Ba3Sr2Ti5O15 [C2/m] was studied in revPBE, where its unit-cell parameter a equals 17.014 Å, its unit-cell parameter b equals 5.676 Å, its unit-cell parameter c equals 6.952 Å and its interaxial angle β equals 105.80 °.
wurtzite-derived beryllium silicon nitride was studied in HSEsol, where its unit-cell parameter a equals 4.945 Å, its unit-cell parameter b equals 5.708 Å and its unit-cell parameter c equals 4.642 Å. Measurements on BeSiN2 (Pna21) find a = 4.977, b = 5.747, c = 4.674 Å (diffraction, on the paper's own axes).
thallous telluride [C2/c] was studied in revPBE (remark: it relaxed far from the starting structure), where its unit-cell parameter a equals 16.722 Å, its unit-cell parameter b equals 9.409 Å, its unit-cell parameter c equals 33.510 Å and its interaxial angle β equals 96.49 °.
Within PBE, Zn2In2S5 [R3m] is found to have a unit-cell parameter a of 3.919 Å and a unit-cell parameter c of 46.352 Å. Experimentally, it has a = 3.85, c = 46.27 Å (IIIa, 300 K).
C15 LaPt2 [Fd-3m] was studied in vdW-DF3-opt2, where its unit-cell parameter a equals 7.802 Å. Measurements on LaPt2 (Fd-3m) find a = 7.776 Å (C15).
Within optB88-vdW, smithsonite (zinc(II) carbonate) is found to have a unit-cell parameter a of 4.694 Å and a unit-cell parameter c of 15.017 Å. In the lab, it shows a = 4.653, c = 15.026 Å (smithsonite).
Within AM05, strontianite (strontium carbonate) is found to have a unit-cell parameter a of 6.047 Å, a unit-cell parameter b of 5.112 Å and a unit-cell parameter c of 8.426 Å. In experiments on it, a = 6.027, b = 5.107, c = 8.414 Å (diffraction, on the paper's own axes).
K2Sn2S5 [C2/c] was studied in PBE, where its unit-cell parameter a equals 11.248 Å, its unit-cell parameter b equals 8.019 Å, its unit-cell parameter c equals 11.723 Å and its interaxial angle β equals 108.08 °.